{"formula": "Na2AlBC2", "sg": "P-6m2", "case": "pressure: 2 GPa", "xc": "DFT-LDA", "cell volume per atom [Å^3/atom]": 11.4}
{"formula": "CuAu-ordered Ga2AsSb", "sg": "P-4m2", "xc": "RPBE+D3", "cell volume per atom [Å^3/atom]": 26.5}
{"formula": "chalcopyrite CuAlS2", "sg": "I-42d", "xc": "DFT (PBEsol)", "cell volume per atom [Å^3/atom]": 18.0, "experiment": "volume = 18.57 Å³/atom (diffraction)"}
{"formula": "platinum diantimonide", "sg": "P-3m1", "xc": "DFT (PBEsol)", "cell volume per atom [Å^3/atom]": 23.2, "experiment": "PtSb2 (Pa-3): volume = 22.28 Å³/atom (diffraction)"}
{"formula": "Fe5B2Sn", "sg": "I4/mcm", "xc": "DFT (PBE)", "cell volume per atom [Å^3/atom]": 11.6}
{"formula": "GaAl2", "sg": "P-3m1", "xc": "PET-OMat-S (machine-learned potential)", "cell volume per atom [Å^3/atom]": 17.1}
{"formula": "WCr3O8", "sg": "Cmmm", "case": "-1.6% biaxial strain in the (001) plane", "xc": "DFT (PBEsol)", "cell volume per atom [Å^3/atom]": 9.8}
{"formula": "YAlGa4N6", "sg": "Cm", "xc": "DFT (PBE)", "cell volume per atom [Å^3/atom]": 12.5}